Within DFT (PBEsol), the Li2 O6 Sb1 Ta1(11-20) surface (R-3, rhombohedral) (7.8 Å slab) is found to have a calculated minimum direct band gap of 2.100 eV.
the cubic BaCl2(110) surface (Fm-3m, cubic) (15.5 Å slab) was studied in DFT (PBE), where its calculated minimum direct band gap equals 4.777 eV.
When MgZnO2 (alloy, P63mc) is measured, the band gap is 4.5 eV (film). The (010) surface of MgZnO2 (C2/m) (6.0 Å film) was studied in vdW-DF-cx, where its calculated minimum direct band gap equals 1.154 eV.
Experiment gives NbNO (P21/c) an optical gap of 2.1 eV (at an unstated temperature, on a film). beta-NbNO was studied in vdW-DF-cx, where its calculated minimum direct band gap equals 1.656 eV.
Within PBE0@PBE, the Ba1 Ga1 La1 O4(100) surface (I4mm, tetragonal) (7.9 Å slab) is found to have a calculated minimum direct band gap of 4.300 eV.
Within PBE+D3(BJ), the Cl2 Cs1 I1(11-20) surface (R-3m, rhombohedral) (6.0 Å slab) is found to have a calculated minimum direct band gap of 2.489 eV.
Experimentally, bulk Cu2O (Pn-3m) has a band gap of 2.1 eV (direct). The (111) surface of cuprite (Cu2O) (9.8 Å slab) was studied in DFT (PBE), where its calculated minimum direct band gap equals 0.551 eV.
When Bi1 F1 S2 Sr1 (P4/nmm) is measured, the optical gap is 1.07 eV (at an unstated temperature, by optical absorption, on a powder). Bi1 F1 S2 Sr1 (P4/nmm, tetragonal) was studied in HSE06@PBE (remark: doubtful: the k-points may have missed a band edge, or a crossing of bands), where its calculated minimum direct band gap equals 1.252 eV.
When BN (hexagonal (h-BN), P63/mmc) is measured, the smallest direct gap is 6.4 eV (film, 300 K, photocurrent spectroscopy). A sheet of BN (P-6m2) (2 layers) was studied in DFT (LDA), where its calculated minimum direct band gap equals 4.421 eV.
Within GLLB-SC, the ordered In0.5Al0.5P0.5As0.5(11-20) surface (R3m, rhombohedral) (8.1 Å slab) is found to have a calculated minimum direct band gap of 2.691 eV.
An atomically thin sheet of 1T-SnSSe (4-layer stack) was studied in PBE+D3(BJ), where its calculated minimum direct band gap equals 0.822 eV.
In the lab, HgTe (zincblende, F-43m) shows a band gap of 0.0 eV (298 K, zero-gap, direct). Within HSE06@PBE, cinnabar-type HgTe is found to have a calculated minimum direct band gap of 1.023 eV.
In experiments on ZnGeP2 (I-42d), the smallest direct gap is 2.34 eV (300 K, reflectance spectra). chalcopyrite ZnGeP2 was studied in DFT (LDA), where its calculated minimum direct band gap equals 1.314 eV.
An atomically thin sheet of Bi1 Sb3 Se3 Te3 (Cm, monoclinic) (2-layer stack) was studied in hybrid DFT (HSE06), where its calculated minimum direct band gap equals 0.628 eV.
Measurements on bulk Al2O3 (R-3c) find a band gap of 8.8 eV. Within HSE06@PBE, the theta-Al2O3(100) surface (C2/m, monoclinic) (22.9 Å slab) is found to have a calculated minimum direct band gap of 6.433 eV.
Within HSE06@PBE, the ordered GeS0.5Te0.5(010) surface (Cm, monoclinic) (4.0 Å slab) is found to have a calculated minimum direct band gap of 1.858 eV.